Computed values

Compound & Symmetry & Case & Functional & Remark & Result & experiment \\
\hline
Co$_5$Fe$_4$ & I4/mmm & - & r²SCAN+rVV10 & 61% if the elements aren't told apart & share of the equilibrium shape on its main form of face 38 % & - \\
HgMg$_3$S$_4$ & P$\bar{4}$3m & V$_\text{Hg}^{0}$ & r²SCAN with the RPA's correction & - & energy of a vacancy of Hg with the RPA's correction 3.96 eV & - \\
(201)-oriented AuNb$_6$Re surface & Pm$\bar{3}$ & - & r2SCAN & - & surface energy 2.64 J/m2 & - \\
(02$\bar{2}$1)-oriented AgAl$_2$Pr surface & R$\bar{3}$m & - & r2SCAN & - & adsorption energy of whole CH4 in r2SCAN -0.18 eV & - \\
Ra2V3O9 & Cc & - & r²SCAN+U & - & shear modulus 37 GPa; Young's modulus 96 GPa & - \\
Nb6Ni16Ge7 & Fm-3m & - & r2SCAN & - & density 9.09 g/cm³; energy above competing phases 3 meV/atom; cohesive energy 5.22 eV/atom; states at Fermi level 0.64 per eV per atom & - \\
Cu$_2$MgS$_4$Si & Pmn2$_1$ & N$_\text{i}$ & the study of a defect (r²SCAN, against HSE06's band edges) & - & defect's formation energy in mid-gap, under the growth that favours it 3.11 eV; interstitial's formation energy in mid-gap, from its element 1.52 eV & - \\
CaNiO$_8$Pd$_3$ & R$\bar{3}$m & - & r2SCAN & - & net magnetic moment 0.00 μB/atom & - \\
(112)-oriented AsInPd$_5$ surface & P4/mmm & - & r2SCAN & on (112), nearest to Pd & barrier to splitting adsorbed H2S in r2SCAN 0.14 eV; energy of H2S's fragments side by side in r2SCAN -1.19 eV; transition-state energy for splitting H2S in r2SCAN -0.705 eV & - \\
Pt$_2$Sr$_5$Zn$_5$ & C2/m & - & r2SCAN & - & shear modulus 17 GPa; Young's modulus 44 GPa & - \\
LaIrCu & Imma & - & r2SCAN & - & shear modulus 38 GPa; Young's modulus 103 GPa & - \\
HgMgSSe & R3m & Sb$_\text{Se}$ & r²SCAN+rVV10, against HSE06's band edges & - & defect's donor level, below the conduction-band bottom 1.03 eV; defect's acceptor level, above the valence-band top 0.75 eV; defect's deepest level, from the nearer band edge 0.49 eV & - \\
(100)-oriented Ge$_4$Ir$_4$Na$_3$ surface & I$\bar{4}$3m & - & r2SCAN & - & surface energy 1.16 J/m2 & - \\
BaMgSi & Pnma & - & r²SCAN+rVV10 & - & volume 27.4 Å³/atom & BaMgSi (P4/nmm): volume = 27.88 Å³/atom (diffraction) \\
(10$\bar{1}$0)-oriented HfN$_4$Zr$_3$ surface & P$\bar{3}$m1 & slab: large & RPBE & - & adsorption energy of CO by RPBE -1.262 eV & - \\
Cd2Ru2O7 & Fd-3m & (211) surface & r2SCAN & - & surface energy 1.42 J/m2 & - \\
V4GaGeC2 & P-6m2 & - & r2SCAN & - & shear modulus 123 GPa; Young's modulus 305 GPa & - \\
I$_2$P$_4$S$_3$ & P$\bar{1}$ & - & r²SCAN+rVV10 & - & density 3.02 g/cm³; energy above competing phases -9 meV/atom; cohesive energy 3.08 eV/atom & - \\
alpha-Bi$_2$O$_5$Se & - & - & r²SCAN+rVV10 & - & calculated band gap 3.32 eV & - \\
Cd$_3$MgTe$_4$ & P$\bar{4}$3m & Cu$_\text{i}$ & r2SCAN & - & volume that one added Cu atom takes up 20.2 Å³; change of the cell's net moment with one Cu atom added 0.00 μB & - \\
ClO$_3$SbTe & Pnma & - & r²SCAN+D4 & - & shear modulus 12 GPa; Young's modulus 32 GPa & - \\
Cu$_5$S$_4$ & I$\bar{4}$2m & - & r²SCAN+rVV10 & - & shear modulus 29 GPa; Young's modulus 79 GPa & - \\
CdIn$_4$Sb$_4$Se & R3m & - & r²SCAN with spin-orbit coupling & - & inversion energy by r2SCAN (negative if inverted) -0.01 eV & - \\
Zr2VAl3 & P63/mmc & - & r2SCAN & - & largest atomic moment 2.17 μB; magnetisation 0.22 T; size of the spin polarisation at Fermi level 53 %; lead of parallel spins over the best other order 185 meV per magnetic atom & - \\
Ba$_3$O$_8$Ti$_3$ & C2/m & - & r2SCAN & - & shear modulus 89 GPa; Young's modulus 222 GPa & - \\
BrPS & P2$_1$/c & - & r²SCAN+rVV10 & - & shear modulus 8 GPa; Young's modulus 20 GPa & - \\
Ag$_2$HgSeSiTe$_3$ & Cm & V$_\text{Hg}$ & the study of a defect in DD-RSH-CAM (with r²SCAN+rVV10's lattice and size correction) & - & defect's acceptor level by DD-RSH-CAM, above the valence-band top 0.05 eV; defect's deepest level by DD-RSH-CAM, from the nearer band edge 0.34 eV & - \\
Bi$_3$S$_6$Te & P2$_1$/m & - & r²SCAN+rVV10 & - & formation energy -0.26 eV/atom & - \\
LaMn$_4$Si$_2$ & Cmmm & - & PBEsol & - & density 6.86 g/cm³; energy above competing phases -14 meV/atom; states at Fermi level 0.67 per eV per atom & - \\
Al$_5$CuZr$_2$ & Pbam & - & r2SCAN & - & net magnetic moment 0.00 μB/atom & - \\
SrScF5 & C2/c & - & r2SCAN & - & density 4.41 g/cm³; energy above competing phases 4 meV/atom; cohesive energy 5.72 eV/atom & - \\
Pb3V2O8 & P21/c & - & r2SCAN & - & formation energy -2.08 eV/atom & formation enthalpy = -2374 kJ/mol, or -1.893 eV/atom (298 K) \\